Calculated properties

ThGa (Pm-3m) by PBEsol -> volume per atom 24.3 Å3/atom; vs measured: ThGa (Pnma): volume = 25.58 Å³/atom (diffraction)
CsPbBr2Cl (P4/mmm, No. 123), ε_biax = +1.6% in the (100) plane by SevenNet-0+D3(BJ) (machine-learned potential) -> total energy per atom referenced to zero strain 3.382 meV atom⁻¹, mean in-plane stress σ∥ (positive = tensile) 0.819 GPa
VTaC2 (P4/mmm) by optB86b-vdW -> density of states within about 0.2 eV of the Fermi energy 0.511 states/eV per atom, mean Fermi velocity ⟨vF⟩ 5.123 10⁵ m/s
Mo4Te3S5 (Cm) by GLLB-SC -> conduction-band effective mass 0.61 m_0
Ge3Si (R-3m, No. 166), ε_biax = +1% in the (0001) plane by GFN1-xTB (tight binding) -> total energy per atom referenced to zero strain 2.063 meV atom⁻¹, mean in-plane stress σ∥ (positive = tensile) 1.389 GPa
Ba2SnRuO6 (Fm-3m) by LDA (VWN) -> density of states within about 0.2 eV of the Fermi energy 0.460 states/eV per atom, DOS spin polarization near EF -84.44 %, largest on-site spin moment 1.234 μ_B
SnSi3C4 (Amm2, No. 38), [100] axis strained uniaxially by +1.6% by SevenNet-l3i5 (machine-learned potential) -> lowest zone-center optical phonon frequency (negative if imaginary) 152.3 cm^-1
ZrHf4N5 (Immm, No. 71) by PBEsol -> volume per atom 11.4 Å3/atom
Pb2ZrHfO6 (Pmm2), +0.8% uniaxial strain along [001] by PBE -> volume per atom 14.8 Å3/atom
Pb2Cd2SSe3 (Pm) by revPBE -> calculated lowest direct band-gap energy E_dir 0.613 eV
Hg5S4Se (Imm2, No. 44) by LDA (remark: doubtful: it includes the strain energy of another functional's geometry) -> formation energy from the elements -0.25 eV/atom
HfZr2TaN4 (P4mm, No. 99) by MACE-MPA-0 (machine-learned potential) -> formation energy from the elements -1.56 eV/atom